Compound & Space group & System & experiment & Functional & Remark & Result \\
\hline
europium strontium titanium oxide EuSrTi2O6 & I-42m & - & - & PBEsol & - & unit cell dimension a 5.456 angstrom; cell length c 7.842 angstrom; ρ 6.135 g/cm3; average nearest-neighbor distance 2.073 angstrom; shortest Sr–X distance (X in the first shell) 2.570 angstrom; longest Sr–X distance (X = first-shell neighbor) 2.954 angstrom \\
Nb3MoSe2Te6 & P3m1 & - & - & revTPSS & doubtful: it includes the strain energy of another functional's geometry & ΔE_f -0.53 eV per atom \\
orthoenstatite-type magnesium metagermanate & - & under biaxial strain of -1.5% in the (001) plane & unstrained MgGeO3 (Pbca): optical gap 5.68 eV (polycrystal, 295 K, diffuse reflectance) & HSE06 & - & calculated minimum direct band gap 5.114 eV; hole effective mass (harmonic mean over directions) 6.445 m0; strain energy E_s 3.592 meV atom⁻¹; average in-plane normal stress (+ tensile, − compressive) -3.444 GPa \\
Zr-Bi compound ZrBi & P213 & - & ZrBi (Cmcm): volume 24.80 Å³/atom (293 K, diffraction) & PBEsol & - & atomic volume 23.8 Å³ per atom \\